compound  symmetry  system  method  remark  cell volume per atom [A^3/atom]  experiment
fluorite-type LuH2  -  -  PET-MAD-S 1.6 (machine-learned potential)  -  10.3  volume 10.62 Å³/atom (diffraction)
SnTiSr2O6  I4/m  -  SevenNet-0 (machine-learned potential)  -  13.0  -
zinc-blende BiGa  -  at 1 GPa  rSCAN  -  31.5  -
Ge3N4  I-43d  -  PET-MAD-S 1.6 (machine-learned potential)  -  11.2  -
W2SSe3  P3m1  -  rev-vdW-DF2  -  20.2  -
Mn2Ba3O8  R-3m  -  DFT (r2SCAN)  -  15.6  volume 15.53 Å³/atom (295 K, diffraction)
AlGa2LuS6  R3  -  DFT (PBEsol)  -  19.1  -
PtAuPd2Zn4  Pmmm  -  PET-OMat-S (machine-learned potential)  -  14.9  -
AlInCu2Se4  P-3m1  -  SevenNet-l3i5 (machine-learned potential)  -  24.8  -
GaGe  P63/mmc  -  DFT (r2SCAN)  -  19.4  -
GaInAsSb  R3m  -  PET-OMat-S (machine-learned potential)  -  29.8  -
TiSSe  P-6m2  -  PBE+D3(BJ)  -  19.6  -
NaLaSn2O6  Fm-3m  at 7.5 GPa  DFT (r2SCAN)  -  12.6  -
Al2CuPt  P2/m  biaxially strained by -3% in the (001) plane  EAM (force field)  doubtful: it relaxed to a cell whose proportions differ from the given one's by over 8%  13.8  -
face-centered cubic Co  -  -  DFT (r2SCAN)  -  10.8  volume 11.17 Å³/atom (diffraction)
Nb2TaHfN4  P2/m  at 7.5 GPa  DFT (r2SCAN)  -  10.7  -
Al2InAs3  P3m1  under uniaxial strain of +2.4% in the [0001] direction  DFT (r2SCAN)  -  25.0  -
BiMnLaO  P4/nmm  at 4 GPa  DFT (PBEsol)  -  19.9  -
NbTaLi2O6  C2/c  -  MACE-MPA-0+D3(BJ) (machine-learned potential)  -  12.0  -
RhVHf2  Cmmm  -  DFT (PBEsol)  -  17.1  -
Ni3Pd  Cmmm  under uniaxial strain of -1% in the [001] direction  MEAM (force field)  -  12.1  -
RuMgSb2  R3m  -  DFT (PBE)  -  25.3  -
rock-salt CrN  Fm-3m  -  r²SCAN+rVV10  not the ground state; doubtful  9.1  volume 8.92 Å³/atom (diffraction)
AlInN2  Cm  biaxially strained by -0.8% in the (001) plane  MACE-MPA-0 (machine-learned potential)  -  13.0  -
Ni4PdSi10  Immm  -  PET-OMat-S (machine-learned potential)  -  13.9  -
MgAg2Cd  Fm-3m  -  DFT (PBE)  -  18.9  volume 18.29 Å³/atom (diffraction)
PbAg2AsI  P3m1  biaxially strained by -1.5% in the (0001) plane  PBE+D3  -  27.6  -
AlIn2As3  P3m1  -  r²SCAN+rVV10  -  26.2  -
Ta2VC3  Immm  -  MACE-MPA-0 (machine-learned potential)  -  10.6  -
Rb3PbMn2F9  P4/mmm  -  PBE+U  -  18.6  -
Bi3Al2In  P3m1  -  DFT (PBEsol)  -  33.9  -
Al4Ga3P7  R3m  R3m ordering, 14% unlike pairs  DFT (PBEsol)  -  20.3  -